First-principles data

formula	symmetry	case	method	remark	result	experiment
Pd5Pt	#123	-	r2SCAN meta-GGA	-	elastic constant C33 224.5 GPa; elastic constant C44 64.70 GPa; Poisson's ratio (Hill average) 0.398; longitudinal speed of sound in a polycrystal 4.365 km/s; transverse speed of sound in a polycrystal 1.797 km/s; elastic Debye temperature 245.7 K	-
Zr3P4	I-43d	-	HSE06 hybrid DFT	without LO-TO splitting	highest zone-center phonon frequency 340 cm-1	-
LiRh2Al	#225	-	HSE06 hybrid DFT	-	lowest optical phonon at the zone centre (negative if imaginary) 194.9 cm⁻¹	-
BeZn3TeS3	#160	-	HSE12	-	elastic Debye temperature 352.3 K	-
Cu2AlGaSTe3	P1	-	DFT-LDA	-	mean electron effective mass 0.09 m_e	-
ZrNi3Si2	P6/mmm	-	r2SCAN meta-GGA	-	net magnetic moment 0.29 μB/atom	-
BaSr2Pb3Se6	#12	-	GGA-PBEsol	-	static dielectric constant 26.8	-
SrHfF6	#166	-	r²SCAN0	-	computed band gap 10.21 eV	-
SrRhSi3	#107	-	OFR2	-	density of states within about 0.2 eV of the Fermi level 0.364 states/eV per atom	-
SrTiP2O8	#12	-	r2SCAN meta-GGA	-	volume 12.9 Å³/atom	SrTiP2O8 (C2/c): volume = 12.90 Å³/atom (293 K, diffraction)
SrCdAg5	I-4m2	-	GGA-PBEsol	-	computed band gap 0.00 eV	-
ordered AlP0.5As0.5	#156	at 0.5 GPa	GLLB-SC	-	computed smallest direct gap 3.370 eV	-